DFT results

Tl$_3$AsSe$_3$ [R3m, no. 160], P = 1.5 GPa by r²SCAN → volume per atom 28.3 Å^3/atom [lab value: Tl3AsSe3 (R3m) at ambient pressure: volume 28.50 Å³/atom (diffraction)]
Sb$_2$Se$_2$Te [R-3m, no. 166], -2% uniaxial strain parallel to [0001] by r2SCAN+D3(BJ) → volume per atom 28.4 Å^3/atom [lab value: unstrained Sb2Se2Te (R3m): volume 28.79 Å³/atom (diffraction)]
SiSn [Pmma], +1.2% biaxial strain in the (001) plane by OFR2 → volume per atom 27.0 Å^3/atom
Mo$_3$Ag$_2$Cu$_3$ [Amm2, no. 38] by PET-MAD-S 1.6 (machine-learned potential) → volume per atom 14.9 Å^3/atom
CuS [P6$_3$mc, no. 186], -2.4% equibiaxial strain in (0001) by PET-OMat-S (machine-learned potential) → volume per atom 17.3 Å^3/atom [lab value: unstrained CuS (P63/mmc): volume 17.01 Å³/atom (diffraction)]
Y$_2$W$_2$S$_9$ [P-1, no. 2] by GGA-PBEsol → volume per atom 21.2 Å^3/atom
At2H4Li5Rb [C222, orthorhombic] by GGA-PBEsol → volume per atom 17.7 Å^3/atom
LaSc$_2$In$_3$Te$_6$ [Cm, no. 8] by HSE → volume per atom 33.6 Å^3/atom
ordered Cd$_{0.75}$Zn$_{0.25}$Te [Amm2, no. 38], -3% uniaxial strain parallel to [100] by r2SCAN+rVV10+SOC → volume per atom 32.5 Å^3/atom
SnPtS$_2$Se$_2$ [P-3m1, no. 164], -1% equibiaxial strain in (0001) by r2SCAN+D3(BJ) → volume per atom 22.3 Å^3/atom
1T-HfS$_2$ [P-3m1, no. 164], +3% uniaxial strain parallel to [1-100] by MACE-MPA-0+D3(BJ) (machine-learned potential) → volume per atom 22.0 Å^3/atom
YSF [Pnma] by HSE → volume per atom 20.6 Å^3/atom [lab value: YSF (P63/mmc): volume 19.88 Å³/atom (diffraction)]